| compound | symmetry | system | theory | remark | result | observed |
|---|---|---|---|---|---|---|
| Cd6S5Se | #12 | at the lattice parameters of Sn6S5Se | PBE | - | mean distance to the nearest neighbour 2.664 Å; mean distance from the Cd site to its 6 nearest neighbours 2.950 Å | - |
| C5Ge2Si5 | #25 | - | PBE | - | density of states within about 0.4 eV of the Fermi level 0.214 states/eV per atom | - |
| VNi2Mn3O8 | #12 | - | PBE+U | - | lattice constant a 19.38 Å; lattice constant b 6.173 Å; lattice constant c 5.366 Å; β of the conventional cell 99.30 ° | - |
| scheelite-type calcium molybdate | #88 | - | PBE | - | computed smallest direct gap 3.335 eV | band gap 3.79 eV (tetragonal scheelite, powder, UV-vis diffuse reflectance) |
| BeNaAs | #194 | - | SevenNet-l3i5 (machine-learned potential) | - | bulk modulus 43 GPa | - |
| Mn2CaSb2 | #164 | pressurized to 2 GPa | PBEsol | - | volume 23.2 Å³/atom | - |
| PtIrO4 | #164 | - | PBEsol | - | density of states within about 0.2 eV of the Fermi level 0.435 states/eV per atom | - |
| Cr4AlCuS8 | #216 | (111) in-plane biaxial strain of +2% | PET-OMat-S (machine-learned potential) | - | energy relative to the unstrained cell 7.013 meV/atom; mean in-plane stress, positive in tension 3.153 GPa | - |
| MoWO4 | #8 | pressurized to 3 GPa | LDA | - | volume 10.4 Å³/atom | - |
| AgMn3Fe2O8 | R3m | at 3 GPa | PBE | - | magnetic moment 1.14 μB/atom | - |
| Zn4CdMgO6 | #156 | - | PBE | - | hole mass (harmonic mean over directions) 0.519 m_e | - |
| LiFeP | P4/nmm | - | SevenNet-0 (machine-learned potential) | - | formation energy -0.67 eV/atom | - |
| zircon-type yttrium arsenate | #141 | +1.6% [100] uniaxial strain, lateral dimensions fixed | PBE | - | static dielectric constant 10.7 | - |
| TiZr | #221 | - | PBEsol | - | density of states within about 0.2 eV of the Fermi level 2.188 states/eV per atom; mean Fermi velocity 3.044 10⁵ m/s | - |
| NiPdSi2 | #31 | +3.6% [001]/[100] shear strain | PBE | - | computed band gap 0.00 eV | - |
| B2 TiRu | Pm-3m | at 4.5 GPa | LDA | - | density of states within about 0.2 eV of the Fermi level 0.259 states/eV per atom; mean Fermi velocity 7.659 10⁵ m/s | - |
| FeCoF4 | #65 | - | PBEsol+U | - | largest spin moment on one atom 3.785 μB | - |
| Pt2Si3 | #194 | (0001) in-plane biaxial strain of +2.4% | r²SCAN | - | lowest optical phonon at the zone centre (negative if imaginary) -34.91 cm⁻¹ | - |
| Al2Mg2Ca | #8 | - | PET-OMat-S (machine-learned potential) | - | shear modulus (Hill average) 17.89 GPa; Young's modulus (Hill average) 46.43 GPa | - |
| NaGdSSe | R3m | +3% biaxial strain in the (0001) plane, other dimensions held | PBEsol | - | magnetic moment 1.75 μB/atom | - |
| Mg2GeSiN4 | #82 | pressurized to 10 GPa | TASK | - | computed band gap 4.94 eV | - |
| Ga4TeSeS2 | - | sheet, under an in-plane biaxial strain of +4% | r²SCAN+D3(BJ) | doubtful | ionization potential 6.17 eV | - |
| Zr2HfSr3O9 | #123 | at the lattice parameters of Sr3HfTi2O9 | r²SCAN | - | mean distance to the nearest neighbour 2.152 Å; mean distance from the Zr site to its 6 nearest neighbours 1.995 Å | - |
| Zn5CdS3Se3 | #156 | +0.75% [1-100]/[11-20] shear strain | MACE-MPA-0 (machine-learned potential) | - | energy relative to the unstrained cell 0.119 meV/atom; shear stress 0.221 GPa | - |
| Zn5Mg3O8 | #156 | ε_biax = +2% in the (11-20) plane, all other strains zero | MACE-MPA-0+D3(BJ) (machine-learned potential) | - | energy relative to the unstrained cell 8.447 meV/atom; mean in-plane stress, positive in tension 5.374 GPa | - |
| Pt2Ir | #71 | - | PET-OMAD-S (machine-learned potential) | - | volume 14.7 Å³/atom | - |
| Ti3N2O3 | #36 | (001) in-plane biaxial strain of +0.8% | AM05 | - | hole mass (harmonic mean over directions) 1.744 m_e | - |
| CdMnS2 | Cm | - | LDA | - | largest spin moment on one atom 4.469 μB | - |
| Ga4PAs3 | #25 | - | PBE | - | computed smallest direct gap 0.858 eV | Ga4PAs3 (alloy, F-43m): band gap 1.72 eV (film, photoluminescence) |
| Sn3Ti5 | #193 | (0001) in-plane biaxial strain of -2.4% | PET-OMat-S (machine-learned potential) | - | volume 18.5 Å³/atom | unstrained Sn3Ti5 (P63/mcm): volume 19.13 Å³/atom (diffraction) |
| Ir3Fe | #221 | - | PBE | not the ground state | density of states within about 0.2 eV of the Fermi level 1.226 states/eV per atom; mean Fermi velocity 3.205 10⁵ m/s; spin polarisation near the Fermi level 30.22 %; largest spin moment on one atom 2.796 μB; Drude plasma energy (mean over directions) 6.025 eV; resistivity times mean free path, ρλ (mean over directions) 6.295 10⁻¹⁶ Ω m² | - |
| AgCuCs6O2 | #187 | (0001) in-plane biaxial strain of -0.5% | PBEsol | - | energy relative to the unstrained cell 0.209 meV/atom; mean in-plane stress, positive in tension -0.104 GPa | - |